DFT results

We ran r²SCAN, of the electrons alone, at long wavelengths on AgBiCl$_6$K$_2$ (No. 146) and found that its optical anisotropy Δn is 0.012 and its refractive index n is 1.892.
We ran HSE06, of the electrons alone, at long wavelengths on cubic trilithium bismuthide and found that its optical anisotropy Δn is 0.000 and its refractive index n is 3.300.
We ran r²SCAN, of the electrons alone, at long wavelengths on strontium chlorate (Sr(ClO$_3$)$_2$) (No. 43) and found that its optical anisotropy Δn is 0.059 and its refractive index n is 1.614.
When sellaite (magnesium difluoride) is calculated with r²SCAN, of the electrons alone, at long wavelengths, the optical anisotropy Δn is 0.013 and the refractive index n is 1.398. Measurements on MgF2 (P42/mnm) find a size of the birefringence of 0.012 (single crystal, green light, optically positive) and a refractive index of 1.38 (at 500 nm).
When demicheleite-(I) (BiSI) (Pnma) is calculated with r²SCAN, of the electrons alone, the optical anisotropy Δn is 0.649 and the refractive index n is 2.948.
When thallium indium selenide (TlInSe$_2$) (No. 227) is calculated with r²SCAN, of the electrons alone, at long wavelengths, the optical anisotropy Δn is 0.000 and the refractive index n is 3.850. As measured, TlInSe2 (I4/mcm) has a refractive index of 3.26 (at 1150 nm, along c, Sellmeier fit to earlier ellipsometry data).
When beta-mercury diiodate is calculated with r²SCAN, of the electrons alone, at long wavelengths, the optical anisotropy Δn is 0.206 and the refractive index n is 2.092.
When NbO$_6$VZn (No. 8) is calculated with r²SCAN, of the electrons alone, the optical anisotropy Δn is 0.237 and the refractive index n is 2.255.
We ran r²SCAN, of the electrons alone, at long wavelengths on ClO$_7$TaW (No. 2) and found that its optical anisotropy Δn is 0.363 and its refractive index n is 2.117.
When Br$_5$Cl$_3$TaTl (No. 1) is calculated with r²SCAN, of the electrons alone, at long wavelengths, the optical anisotropy Δn is 0.421 and the refractive index n is 2.123.
When MgO$_6$Si$_2$Zn (No. 148) is calculated with r²SCAN, of the electrons alone, at long wavelengths, the optical anisotropy Δn is 0.002 and the refractive index n is 1.541.